Simulation summary

Fe<sub>2</sub>PtNi<sub>5</sub> (Pmmm) (-3.6% (100) biaxial strain, out-of-plane dimension fixed) was studied in DFT (PBEsol), where its near-Fermi-level density of states (DOS, window half-width ≈ 0.2 eV) equals 0.817 states/eV per atom, its spin polarization near the Fermi level equals -57.27 %, its maximum spin magnetic moment on a single atom equals 2.806 Bohr magnetons and its mean in-plane normal stress in the tension-positive convention equals -22.43 GPa. Within PBE+D3(BJ), 1T-titanium diselenide (at p = 1.5 GPa) is found to have a near-Fermi-level density of states (DOS, window half-width ≈ 0.2 eV) of 0.315 states/eV per atom, a mean carrier speed at the Fermi energy of 4.422 10⁵ m/s, an intraband plasma frequency ω<sub>p</sub> (isotropic average) of 3.039 eV, an unscreened plasma energy in the basal plane of 3.330 eV, a Drude ħω_p (c-axis component) of 2.349 eV and a directionally averaged resistivity–mean free path product of 27.28 10⁻¹⁶ Ω m². Experimentally, TiSe2 (P-3m1) at ambient pressure has a plasma energy of 0.992 eV (single crystal, in the basal plane, 300 K, Drude-Lorentz fit to infrared reflectance).